When LaOF in P4₂/mmc is calculated with HSE06 hybrid DFT, the volume is 15.7 Å³/atom. Measurements on LaOF (R-3m) find a volume of 15.96 Å³/atom (diffraction).
When BaSrSnS₄ in Ama2 is calculated with r2SCAN+rVV10, the volume is 28.8 Å³/atom.
When AsF₃ in P6₃ is calculated with r2SCAN+D4, the volume is 17.0 Å³/atom.
When TiRhSn in F-43m is calculated with DFT (PBE), the volume is 19.7 Å³/atom.